WC run on V2WTi in #225, (1 1 0)-oriented surface, 4.3 Å thick film finished: electronic density of states near the Fermi level (within about 0.2 eV) = 1.658 states/eV per atom
GGA-PBEsol run on BaCu2As2 in I4/mmm, Al substituting for Cu, 1 in 10 finished: substitution energy = -0.57 eV
r²SCAN+rVV10 run on Na2FeO4 in #63 finished: maximum local spin moment = 1.302 μ_B
MACE-MPA-0 (machine-learned potential) run on TaNb2Al9 in #71 finished: minimum optical phonon frequency ω_min at the Γ point (imaginary modes negative) = 155.7 cm-1
PBE+D3 run on In2GaP3 in #119 finished: theoretical Eg^dir = 0.740 eV
GGA-PBEsol run on BN in F-43m, (110) surface, 9.0 Å film finished: E_vac − E_VBM = 6.70 eV
optB88-vdW run on β-V2O5, ultrathin sheet, 1-layer finished: E_vac − E_VBM = 8.94 eV
HSE06@PBE run on Si2CN4 in Aea2, (100) surface, 13.8 Å film finished: theoretical Eg^dir = 5.175 eV
GGA-PBE run on Li3LaCSe in #156, (11-20)-oriented surface, 4.0 Å thick film finished: electron affinity χ = 2.42 eV
GGA-PBEsol run on CSi3 in R3m, (11-20) surface, 9.9 Å film finished: electronic density of states near the Fermi level (within about 0.2 eV) = 0.306 states/eV per atom
GGA-PBEsol run on In2Al2N3P in #8 finished: shortest interatomic contact = 1.866 angstrom
rev-vdW-DF2 run on GeSb2Se2Te2 in #160, ultrathin sheet, 2-layer slab (remark: doubtful) finished: E_vac − E_VBM = 4.79 eV
HSE06@PBE run on beta-Ge3N4 in #176, (0001)-oriented surface, 7.7 Å thick film finished: electron affinity χ = 4.76 eV
GGA-PBE run on cubic Laves phase YRh2, neutral Rh on the Y site, 24-atom supercell, Rh-rich conditions (remark: doubtful: it includes the strain energy of another functional's geometry) finished: E_form = 0.08 eV
GGA-PBE run on PtNiGeSi in #4, (1 0 0)-oriented surface, 4.9 Å thick film finished: electronic density of states near the Fermi level (within about 0.2 eV) = 0.359 states/eV per atom
r²SCAN run on Hf6Al2CN in #12, neutral Al on the Hf site (next to 1 C and 1 N), 30-atom supercell finished: largest displacement magnitude among host-lattice atoms = 0.149 angstrom
SCAN run on L21 TiAlRu2, neutral Ti-site vacancy, pure-element reservoirs, 32-atom supercell (remark: doubtful: it includes the strain energy of another functional's geometry) finished: E_form = 5.05 eV
r²SCAN run on 211 MAX phase Zr2AlC, N atom occupying a C lattice site, 1 out of 8 finished: substitution energy = -2.07 eV
LDA run on zinc-blende InP in F-43m finished: atomic volume = 24.9 Å^3/atom [experiment: volume = 25.03 Å³/atom (diffraction)]
GGA-PBEsol run on AlN in Fm-3m, (110) surface, 10.0 Å film finished: E_vac − E_VBM = 4.57 eV [experiment: AlN (P63mc): ionisation energy = 9.5 eV (air-exposed epitaxial film, unchanged after sputter and anneal, synchrotron ARUPS)]
PBE+D3(BJ) run on hcp Zn in #194, (0001)-oriented surface, 9.8 Å thick film finished: vacuum work function = 4.08 eV [experiment: work function = 4.26 eV ((0001) face, photoelectric)]
GGA-PBE run on GaPb3 in #194 finished: length of lattice vector a = 6.843 angstrom, c lattice constant = 5.784 angstrom
vdW-DF-cx run on Al4P2S3 in P-6m2, (11-20) surface, 7.5 Å film finished: theoretical band gap = 0.00 eV
GGA-PBEsol run on BiPO4 in #63, (0 0 1)-oriented surface, 10.8 Å thick film finished: electron affinity χ = 3.42 eV